Calculated properties

Within r2SCAN meta-GGA, La4Au2O9 (lanthanum gold oxide) [Pbcn] (remark: without LO-TO splitting) is found to have a top zone-centre optical mode of 637 1/cm. scandium(III) sulfide [Fddd] was studied in r2SCAN meta-GGA (remark: without LO-TO splitting), where its top zone-centre optical mode equals 376 1/cm. Within r2SCANh, NaAl5Ti2O12 [Pbam] (remark: without LO-TO splitting) is found to have a top zone-centre optical mode of 937 1/cm. Measurements on Y2O3 (Ia-3) find a highest zone-centre phonon of 592 cm⁻¹ (powder, Raman). B-type yttrium oxide was studied in PBE0 (remark: without LO-TO splitting), where its top zone-centre optical mode equals 617 1/cm. Within r2SCAN meta-GGA, Zn2GeS4 [I-4] (remark: without LO-TO splitting) is found to have a top zone-centre optical mode of 391 1/cm. Within r2SCAN meta-GGA, MnGa4O8 (manganese gallium oxide) [C2/m] (remark: without LO-TO splitting) is found to have a top zone-centre optical mode of 795 1/cm. Within r2SCANh, NaLiO2 [P63/mmc] (remark: without LO-TO splitting) is found to have a top zone-centre optical mode of 908 1/cm. MgCrP2O7 [C2] was studied in r2SCAN+U (remark: without LO-TO splitting), where its top zone-centre optical mode equals 1172 1/cm. As measured, ZrO2 (monoclinic, P21/c) has a highest zone-centre phonon of 753 cm⁻¹ (powder, Raman spectroscopy). rutile-type ZrO2 [P42/mnm] was studied in r2SCAN meta-GGA (remark: without LO-TO splitting), where its top zone-centre optical mode equals 778 1/cm. Within r2SCANh, InGa3N4 (indium gallium nitride) [Cm] (remark: without LO-TO splitting) is found to have a top zone-centre optical mode of 698 1/cm. Within r2SCAN0, Ba2Sn3O8 (barium tin oxide) [P21/m] (remark: without LO-TO splitting) is found to have a top zone-centre optical mode of 848 1/cm. orthorhombic beryllium silicon nitride was studied in r2SCAN meta-GGA (remark: without LO-TO splitting), where its top zone-centre optical mode equals 953 1/cm.